Computed values

| Compound | Symmetry | System | observed | Theory | Remark | Result |
|---|---|---|---|---|---|---|
| Ba3O9Y4 | R3, #146 | - | band gap 5.59 eV (powder, diffuse reflectance) | DD-RSH-CAM | - | computed E_gap 6.4 eV |
| CoCuAl2 | Imm2 | - | - | HSEsol | - | N(E) within ~0.2 eV of EF 0.215 states/eV per atom; mean Fermi velocity ⟨vF⟩ 7.479 10⁵ m/s; isotropic shear modulus μ (Hill approximation) 61.33 GPa; isotropic Young's modulus in the Voigt–Reuss–Hill (VRH) scheme 163.6 GPa; Poisson's ratio (Voigt–Reuss–Hill average) 0.334; longitudinal sound velocity vl (polycrystalline) 6.326 km/s |
| AlCoHfRu | F-43m, #216 | - | - | DFT-PBEsol | - | N(E) within ~0.2 eV of EF 0.113 states/eV per atom; isotropic shear modulus μ (Hill approximation) 108.2 GPa; isotropic Young's modulus in the Voigt–Reuss–Hill (VRH) scheme 275.7 GPa; C11 357.2 GPa; C12 126.8 GPa; C44 103.7 GPa |
| Hg2MgZn3S6 | Cm | +2.25% shear strain between [001] and [010] | - | hybrid DFT (HSE06) | - | computed minimum vertical band gap 1.830 eV; E_strain 0.816 meV/atom; τ_shear 0.520 GPa |
| laitakarite (Bi4SSe2) | - | - | - | r²SCAN+rVV10 | - | N(E) within ~0.2 eV of EF 0.091 states/eV per atom |
| Pt4TaV3 | I4/mmm, #139 | - | - | hybrid DFT (HSE06) | - | longitudinal sound velocity vl (polycrystalline) 5.467 km/s; aggregate shear-wave velocity VS 3.128 km/s; elastic Debye temperature θD 424.9 K |
| SeSiY2 | P4/mmm, #123 | - | - | PET-OMAD-S (machine-learned potential) | - | lowest ω_opt(Γ) (< 0 if imaginary) 97.06 cm⁻¹ |
| ordered Ba0.75Ca0.25O | Cmmm, #65 | - | - | DFT (LDA) | - | computed E_gap 1.7 eV |
| MoNbTaW | I4/mmm, #139 | - | - | DFT (LDA) | - | atomic volume 16 Å3/atom |
| AgCaCuSi2 | I-4m2, #119 | at 1.5 gigapascals | - | AM05 | - | atomic volume 17 Å3/atom |
| Al6As5P | C222, #21 | - | - | r²SCAN+D4 | - | electron effective mass m* 0.31 m_0 |
| BaVN3 | Cmcm | - | - | r²SCAN+SOC | - | N(E) within ~0.2 eV of EF 0.149 states/eV per atom |
| TiCu2Pd | P4/mmm | - | - | MS1 | - | atomic volume 14 Å3/atom |
| NbPSnW | Imm2, #44 | - | - | TM | - | ΔEf -0.2 eV per atom |
| MnFeB2 | Amm2 | - | - | HISS | - | lowest ω_opt(Γ) (< 0 if imaginary) 241.7 cm⁻¹ |
| As2CuGa3Te2 | P-4m2, #115 | (110)-plane biaxial strain: +1% | - | DFT (LDA) | - | lowest ω_opt(Γ) (< 0 if imaginary) 47.20 cm⁻¹ |
| orthorhombic LaScO3 | Pnma | -1.2% uniaxial strain along [010] | - | DFT (r2SCAN) | - | first-shell Sc bond distance (max.) 2.119 angstrom; mean transverse normal strain 0.337 % |
| LaFe2C2 | I4/mmm | +3% biaxial strain in the (001) plane | - | DFT (r2SCAN) | - | atomic volume 13 Å3/atom |
| Ge2O3 | R-3, #148 | - | - | DFT (LDA) | - | computed E_gap 2.8 eV |
| Pd5Sn7 | I4mm, #107 | - | - | hybrid DFT (HSE06) | - | N(E) within ~0.4 eV of EF 0.298 states/eV per atom; isotropic shear modulus μ (Hill approximation) 34.81 GPa; isotropic Young's modulus in the Voigt–Reuss–Hill (VRH) scheme 93.42 GPa; C11 154.5 GPa; C12 79.40 GPa; C13 70.81 GPa |
| AlGaIn2SSe3 | Cm, #8 | - | - | r²SCAN+D3(BJ)-ATM+SOC | - | ΔEf -0.7 eV per atom |
| Pb3GeO6 | R-3 | - | - | DFT (r2SCAN) | without LO-TO splitting | top zone-centre optical mode 670 cm⁻¹ |
| Ba2NSbZn | P4/mmm, #123 | - | - | hybrid DFT (HSE06) | - | C44 25.65 GPa; Poisson's ratio (Voigt–Reuss–Hill average) 0.234; longitudinal sound velocity vl (polycrystalline) 3.808 km/s; aggregate shear-wave velocity VS 2.243 km/s; elastic Debye temperature θD 242.8 K |
| AlCo2Si | Immm, #71 | - | - | DFT (r2SCAN) | - | total magnetic moment per atom 0.3 Bohr magnetons per atom |